Computed values

| formula | space group | system | theory | remark | result | expt. |
|---|---|---|---|---|---|---|
| Al2TaNbO8 | Cm | +0.75% biaxial strain in the (001) plane | DFT (PBE) | - | V/N 12.2 Å3/atom | - |
| CrMoO6 | - | freestanding sheet | DFT (r2SCAN) | - | CBM effective mass 1.04 m_e | - |
| CoWP | Pnma | - | DFT (PBEsol) | - | V/N 11.9 Å3/atom | - |
| Ga5Al3P4As4 | R3m | -1% biaxial strain in the (10-10) plane | DFT (PBEsol) | - | V/N 21.2 Å3/atom | - |
| Zr2W3N5 | R-3m | - | DFT (PBE) | - | computed VBM–CBM gap 0.00 eV | - |
| Pb2TiHfO6 | P4/mmm | at 2 GPa | GLLB-SC | - | directionally averaged hole effective mass (harmonic mean) 0.579 m_e | - |
| ordered Cd0.875Zn0.125Se | P3m1 | - | DFT (r2SCAN) | - | CBM effective mass 0.10 m_e | - |
| Fe6CoNi5 | P4/mmm | +3% biaxial strain in the (001) plane, other dimensions held | DFT (PBEsol) | - | average distance from each atom to its closest neighbor 2.512 Å; shortest Fe–neighbor distance in the first coordination shell 2.502 Å; longest center-to-vertex distance in the Fe coordination polyhedron 2.552 Å | - |
| ZrWC2 | Pmm2 | - | PET-MAD-S 1.6 (machine-learned potential) | - | wavenumber of the lowest-lying optical phonon at the Brillouin zone centre (negative if imaginary) 132.5 1/cm | - |
| Bi4As | I4/mmm | - | MACE-MPA-0 (machine-learned potential) | doubtful: it relaxed to a cell whose proportions differ from the given one's by over 8% | arithmetic mean of the Voigt and Reuss shear moduli 8.72 GPa; VRH Young's modulus 24.40 GPa; elastic stiffness c11 42.57 GPa; elastic stiffness c12 35.24 GPa; elastic stiffness c13 41.75 GPa; elastic stiffness c33 55.40 GPa | - |
| NbMoSe3S | P3m1 | +1.5% biaxial strain in the (0001) plane | rev-vdW-DF2 | - | V/N 21.3 Å3/atom | - |
| wurtzite GeC | P63mc | started as wurtzite | PET-MAD-S 1.6 (machine-learned potential) | - | V/N 11.9 Å3/atom | - |
| monoclinic hafnium oxide | - | - | HSE06@PBE | - | computed VBM–CBM gap 5.91 eV | band gap = 6.0 eV (monoclinic, approximate) |
| Sb2POBr | P4/nmm | on the lattice of Sb2POCl | DFT (PBEsol) | - | DOS within ~0.2 eV of E_F 0.178 states/eV per atom | - |
| Ag2CuSn | P-6m2 | at 8 GPa | DFT (r2SCAN) | - | a-axis lattice constant 2.967 Å; unit-cell edge length c 17.60 Å; D_calc 9.854 g/cm3; average distance from each atom to its closest neighbor 2.729 Å; shortest Ag–neighbor distance in the first coordination shell 2.628 Å; longest center-to-vertex distance in the Ag coordination polyhedron 3.008 Å | - |
| Sc2CaHfO6 | R-3 | at 3 GPa | DFT (PBEsol) | doubtful | directionally averaged hole effective mass (harmonic mean) 3.243 m_e | - |
| PtNi2PdGe2Si2 | Pm | on the lattice of PtCoNi2Ge2Si2 | DFT (PBEsol) | - | DOS within ~0.2 eV of E_F 0.233 states/eV per atom | - |
| barium hexafluorostannate | R-3 | +0.75% biaxial strain in the (0001) plane | DFT (r2SCAN) | - | a-axis lattice constant 7.441 Å; unit-cell edge length c 7.366 Å; D_calc 5.218 g/cm3; average distance from each atom to its closest neighbor 2.086 Å; shortest Ba–neighbor distance in the first coordination shell 2.808 Å; longest center-to-vertex distance in the Ba coordination polyhedron 2.908 Å | unstrained BaSnF6 (KOsF6 type, R-3): a = 7.428, c = 7.418 Å |
| TiSi2C3 | P3m1 | - | rVV10 | - | ΔH_f 0.37 eV/atom | - |
| PtCu3 | Pm-3m | on the lattice of PtNi3 | revPBE | - | DOS within ~0.2 eV of E_F 0.437 states/eV per atom | - |
| MnO2 | I41/amd | - | PBE+D3(BJ) | not the ground state | magnetic moment 1.00 μ_B/atom | - |
| MgSnP2 | R3m | - | DFT-LDA | - | ΔH_f -0.19 eV/atom | - |
| α-ditungsten carbide | P-3m1 | -0.8% biaxial strain in the (0001) plane | DFT (PBEsol) | - | V/N 12.2 Å3/atom | - |
| AlCu | P4/nmm | - | DFT (PBEsol) | - | a-axis lattice constant 3.205 Å; unit-cell edge length c 5.191 Å; D_calc 5.638 g/cm3; average distance from each atom to its closest neighbor 2.513 Å | AlCu (η, C2/m): density = 5.31 g/cm³ |
| BiInBr6 | - | freestanding sheet, +2.4% biaxial strain in its plane | DFT-LDA | - | VBM depth below vacuum 7.05 eV | - |
| BaVSe3 | P63/mmc | spins ferromagnetic | DFT-LDA | - | a-axis lattice constant 6.819 Å; unit-cell edge length c 5.727 Å; D_calc 6.124 g/cm3; average distance from each atom to its closest neighbor 2.655 Å | BaVSe3 (P63/mmc): a = 6.999, c = 5.862 Å (295 K) |
| ordered Ge0.25Si0.75 | P3m1 | at 1 GPa | Tersoff (force field) | - | wavenumber of the lowest-lying optical phonon at the Brillouin zone centre (negative if imaginary) 144.1 1/cm | - |
| Ba4CoTaO8 | Cmmm | - | PBE+U | - | magnetic moment 0.00 μ_B/atom | - |
| CoCuAl2 | R3m | - | EAM (force field) | doubtful: it relaxed to a cell whose proportions differ from the given one's by over 8% | wavenumber of the lowest-lying optical phonon at the Brillouin zone centre (negative if imaginary) 89.15 1/cm | - |
| Lu2FeCoC2 | Pmmm | - | DFT (PBEsol) | - | longest center-to-vertex distance in the Fe coordination polyhedron 1.802 Å | - |
| Sb2SeTe2 | - | freestanding sheet, +1% uniaxial strain along a shortest lattice vector | DFT (PBE) | - | VBM depth below vacuum 5.07 eV | - |
| ThAl | Cmcm | - | DFT (PBEsol) | - | bulk elastic modulus 74 GPa | - |